DFT results

Ta<sub>2</sub>W<sub>2</sub>Ni (#139) by DFT (PBE) → largest atomic magnetic moment 0.12 μ_B, net magnetization 0.04 T, spin polarization ratio at the Fermi energy (absolute value) 8 %, FM stabilisation energy against the most favourable competing order 1 meV per magnetic atom
YFe<sub>2</sub>Co<sub>3</sub> (#65) by r2SCAN meta-GGA → theoretical band gap 0.0 eV
Rb<sub>2</sub>WO<sub>4</sub> (#12) by DFT (PBE) → V/N 22 Å³/atom; vs experiment: volume = 20.38 Å³/atom (diffraction)
Sc3NiSi3 (C2/m) by r2SCAN meta-GGA → E<sub>f</sub> -0.9 eV/atom
K<sub>2</sub>PtC<sub>2</sub> (#164) by r2SCAN+rVV10 → V/N 23 Å³/atom
ordered Be<sub>3</sub>As<sub>1.5</sub>P<sub>0.5</sub> (#137) by r2SCAN+rVV10 → theoretical band gap 0.8 eV
Mg3GeSe4 (I4/mmm) by DD-RSH-CAM with spin-orbit coupling → theoretical energy by which the lowest direct gap exceeds the band gap with the DD-RSH-CAM functional 0.20 eV
AcMoBO<sub>6</sub> (#4) by r2SCAN+rVV10 → V/N 13 Å³/atom
dolomite-type SrSn(BO<sub>3</sub>)<sub>2</sub> by r2SCAN meta-GGA → volumetric mass density 4.51 g/cm³, ΔE vs. competing phases -17 meV/atom, crystal binding energy relative to isolated atoms 6.07 eV/atom
half-Heusler LiGaSn (#216) by r2SCAN meta-GGA → magnetic moment 0.0 μB/atom
Eu<sub>2</sub>SiS<sub>4</sub> (#11) by DFT (PBE) → magnetic moment 2.0 μB/atom
HfCrB<sub>4</sub> (#65) by r2SCAN meta-GGA → shear modulus G 224 GPa, Young's modulus of elasticity 521 GPa